Calculated properties

Within DFT (PBEsol), ordered Mg₀.₂₅Cd₀.₂₅Zn₀.₅S (R3m) is found to have a direction-averaged hole mass mh (harmonic mean) of 0.502 m₀.
Mg₂Cu₃SbO₆ (R3̄c) was studied in DFT (r2SCAN), where its E_form equals -1.8 eV/atom.
NbMoW2Ru4Co8 (I4mm) (at 5 GPa) was studied in DFT (LDA), where its average DOS within approximately ±0.4 eV of the Fermi level equals 0.892 states/eV per atom.
A freestanding sheet of ordered SnSe₀.₅Te₀.₅ (+1% biaxial strain in its plane) was studied in hybrid DFT (HSE06), where its calculated energy gap equals 1.4 eV.
Within BEEF-vdW, Ge₅Si₄C (Imm2) (+1% biaxial strain in the (001) plane, other dimensions held) is found to have a calculated energy gap of 0.0 eV.
Within DFT (LDA), Ti2AuAg (Pmma) is found to have a calculated energy gap of 0.0 eV.
AuBGeS4 (I-4) was studied in DFT (r2SCAN), where its volume equals 20 Å³ per atom.
AgAlTe2 (Amm2) was studied in DFT (r2SCAN), where its density equals 5.197 g/cm^3, its average nearest-neighbour interatomic distance equals 2.649 angstrom, its unit-cell edge length a equals 8.912 angstrom, its b lattice parameter equals 8.847 angstrom and its unit-cell parameter c equals 12.64 angstrom.
RbPrSe₂ (R3̄m) (at 0.5 GPa) was studied in DFT (PBEsol), where its relative volume change equals -0.924 %.
Within WC, Ta₇Ni (I4/mmm) (on the lattice of V7Ni) is found to have an average DOS within approximately ±0.2 eV of the Fermi level of 0.591 states/eV per atom.
Within PET-OMat-S (machine-learned potential), LaGa₂ (P6/mmm) (+1% uniaxial strain along [1-100]) (remark: without LO-TO splitting) is found to have a highest phonon wavenumber at q = 0 (without LO–TO splitting) of 231 1/cm.
Within TPSS, TaVCN (R-3m) (remark: doubtful: it includes the strain energy of another functional's geometry) is found to have an E_form of -0.8 eV/atom.
Within MN15, SrCaAg4Ge2S8 (P222) is found to have a calculated minimum vertical band gap of 3.040 eV.
Within DFT (r2SCAN), Nb₄CrB₆ (Cmmm) is found to have a total magnetic moment per atom of 0.2 μB per atom.
Within PET-OMat-S (machine-learned potential), Sr₂CoAl (R3m) is found to have an isotropic shear modulus μ (Hill approximation) of 7.37 GPa, a Hill Young's modulus EH of 20.47 GPa, an elastic stiffness constant C11 of 50.86 GPa, an elastic stiffness constant C12 of 26.19 GPa, an elastic stiffness constant C13 of 16.72 GPa and an elastic stiffness constant C33 of 53.61 GPa.
Within PET-OMat-S (machine-learned potential), AgSnGe₂Te₄ (P2/m) (+1.5% uniaxial strain along [010]) is found to have a volume of 28 Å³ per atom.
BeCd₅Te₆ (P3m1) (+1.2% biaxial strain in the (11-20) plane) was studied in DFT (r2SCAN), where its unit-cell edge length a equals 4.547 angstrom, its unit-cell parameter c equals 22.79 angstrom, its density equals 5.508 g/cm^3, its average nearest-neighbour interatomic distance equals 2.750 angstrom, its shortest Cd–X distance (X in the first shell) equals 2.822 angstrom and its first-shell Cd bond distance (max.) equals 2.852 angstrom.
Within DFT (r2SCAN), CuNiO₂ (I4₁22) (+2% biaxial strain in the (100) plane) is found to have a unit-cell parameter c of 10.27 angstrom, a density of 6.245 g/cm^3, an average nearest-neighbour interatomic distance of 1.895 angstrom, a shortest O–X distance (X in the first shell) of 1.880 angstrom, a first-shell O bond distance (max.) of 1.940 angstrom and an out-of-plane strain ε⊥ for the (100) orientation of -3.199 %.
Ti₃Si₅Ge (C2) was studied in DFT (PBEsol), where its average DOS within approximately ±0.2 eV of the Fermi level equals 0.420 states/eV per atom.
Within DFT (r2SCAN), USbTe (I4/mmm) is found to have an average DOS within approximately ±0.2 eV of the Fermi level of 0.777 states/eV per atom, an electron spin polarization in an energy window around EF of 84.49 % and a maximum local spin moment of 2.685 μ_B. Experimentally, USbTe (tetragonal P4/nmm) has an ordered moment of 1.93 μB (single crystal, for U, magnetization).
Within HISS+SOC, SnPtSSe3 (Pm) is found to have a calculated minimum vertical band gap of 1.616 eV.
Within DFT (r2SCAN), chromic chloride (Pm3̄m) (remark: not the ground state) is found to have a maximum local spin moment of 2.845 μ_B. Experimentally, CrCl3 (R-3) has an ordered moment of 2.86 μB (single crystal, for Cr, 5.5 K, single-crystal neutron diffraction).
Within BEEF-vdW, CoAu7 (I4/mmm) (remark: doubtful: it includes the strain energy of another functional's geometry) is found to have an E_form of 0.2 eV/atom.
PtPd₂Cu₉ (I4/mmm) (I4/mmm order with 67% unlike pairs) was studied in EAM (force field), where its isotropic shear modulus μ (Hill approximation) equals 38.85 GPa, its Hill Young's modulus EH equals 104.5 GPa, its frequency of the highest optical mode at Γ in the computed cell equals 270.6 1/cm, its total-energy difference E − E(ordered P4/mmm) equals 7.695 meV per atom, its ν_VRH equals 0.345 and its longitudinal sound velocity vl (polycrystalline) equals 3.865 km s⁻¹.